{"formula": "InGa2BN4", "sg": "R3m", "xc": "LDA", "calculated lowest direct bandgap [eV]": 0.987}
{"formula": "rutile hafnium(IV) oxide", "case": "+2% biaxial strain parallel to (001)", "xc": "HSEsol", "calculated lowest direct bandgap [eV]": 5.339, "lab value": "unstrained HfO2 (phase not stated): smallest direct gap 5.9 eV"}
{"formula": "rhombohedral Mg2CdHg4S7", "sg": "R3m", "case": "biaxially strained by +1.5% in the (0001) plane, cell otherwise fixed", "xc": "HSE06", "calculated lowest direct bandgap [eV]": 1.046, "total energy per atom referenced to zero strain [meV atom⁻¹]": 4.692, "average in-plane stress (σxx + σyy)/2 (tensile > 0) [GPa]": 1.952}
{"formula": "wolframite-type magnesium molybdate", "case": "P = 2 GPa", "xc": "HSE06", "calculated lowest direct bandgap [eV]": 4.114, "lab value": "MgMoO4 (C2/m): optical gap 4.97 eV (the energy at which the edge's Urbach tails converge, from 100 to 500 K, by optical absorption, on a single crystal)"}
{"formula": "tetragonal Ga2GeSe", "sg": "I-42d", "xc": "DD-r2SCANH", "calculated lowest direct bandgap [eV]": 1.209}
{"formula": "orthorhombic ordered Ga0.5Al0.5P0.25Sb0.75", "sg": "Pmm2", "xc": "HSE06", "calculated lowest direct bandgap [eV]": 0.924}
{"formula": "Lu2Si2O7", "sg": "Fd-3m", "xc": "r2SCAN", "calculated lowest direct bandgap [eV]": 5.886, "lab value": "Lu2Si2O7 (C2/m): optical gap 7.15 eV (10 K, exciton peak in synchrotron VUV luminescence excitation)"}
{"formula": "trigonal beryllium monosulfide", "sg": "P-3m1", "xc": "GLLB-SC", "calculated lowest direct bandgap [eV]": 6.826}
{"formula": "B3As2Sb", "sg": "P3m1", "xc": "HSE06", "calculated lowest direct bandgap [eV]": 2.298}
{"formula": "LiNbPtHg", "sg": "F-43m", "xc": "WC", "calculated lowest direct bandgap [eV]": 0.908}
{"formula": "CoIr3Sb4Se4", "sg": "R3", "xc": "LDA (VWN)", "calculated lowest direct bandgap [eV]": 1.101}
{"formula": "SrSeS", "sg": "Cmcm", "case": "on the lattice of BaSeS", "xc": "HSEsol", "calculated lowest direct bandgap [eV]": 1.998}
{"formula": "orthorhombic diindium trisulfide", "sg": "Imm2", "case": "uniaxial ε_[100] = +2%, ε⊥ = 0", "xc": "HSE12", "calculated lowest direct bandgap [eV]": 2.268, "lab value": "unstrained In2S3 (β, I41/amd): smallest direct gap 2.03 eV (300 K, optical)"}
{"formula": "wolframite-type scandium orthotantalate", "sg": "P2/c", "case": "+1.5% biaxial strain parallel to (010)", "xc": "PBEsol", "calculated lowest direct bandgap [eV]": 3.961}
{"formula": "irarsite (IrAsS)", "sg": "P213", "xc": "HLE17", "calculated lowest direct bandgap [eV]": 2.071}
{"formula": "anticotunnite dilithium oxide", "case": "biaxially strained by +2.4% in the (001) plane, cell otherwise fixed", "xc": "r2SCAN", "calculated lowest direct bandgap [eV]": 6.181}